First-principles data

With r2SCAN, we obtain for intermetallic Li2Ga7 in Cm a volume of 19 Å³/atom.
Calculations on the barium tantalum oxide Ba2Ta15O32 in R-3 with r2SCAN yield a volume of 13 Å³/atom. In experiments on Ba2Ta15O32 (R-3), the volume is 12.61 Å³/atom (diffraction).
Calculations on the lanthanum zinc silicide La2ZnSi in P21/m with r2SCAN yield a volume of 27 Å³/atom.
With r²SCAN+D4, we obtain for 1T-TiSe2 a volume of 22 Å³/atom. Experiment gives TiSe2 (P-3m1) a volume of 21.80 Å³/atom (diffraction).
Calculations on CoNb4S8 in P63/mmc with r2SCAN yield a volume of 18 Å³/atom.
With PBE0, we obtain for ordered Hg0.125Zn0.875HfF6 in R-3 a volume of 16 Å³/atom.
Calculations on the lanthanum scandium chromium oxide La17Sc6CrO36 in P1 with r2SCAN yield a volume of 16 Å³/atom.
Calculations on Sr3ZnNb2O9 in P-3m1 with r2SCAN yield a volume of 13 Å³/atom.
With r2SCAN, we obtain for Hf4NbC5 in R-3m a volume of 12 Å³/atom.
With r²SCAN+rVV10, we obtain for skutterudite RhAs3 a volume of 19 Å³/atom. In the lab, it shows a volume of 18.86 Å³/atom (diffraction).
With r2SCAN, we obtain for CeRhSi3 in I4mm a volume of 17 Å³/atom.
Calculations on the cesium nickel oxide Cs2NiO2 in I4/mmm with r2SCAN yield a volume of 26 Å³/atom.
With r2SCAN, we obtain for the magnesium zirconium nitride MgZrN2 in I41/amd a volume of 11 Å³/atom.
With r²SCANh, we obtain for RbTlSe3 in Cmc21 a volume of 32 Å³/atom.
With r2SCAN, we obtain for the magnesium titanium nitride MgTiN2 in R-3m (without spin polarization) a volume of 10 Å³/atom.
Calculations on Bi12GeO20 in I23 with r²SCANh yield a volume of 16 Å³/atom. Experiment gives it a volume of 15.82 Å³/atom (diffraction).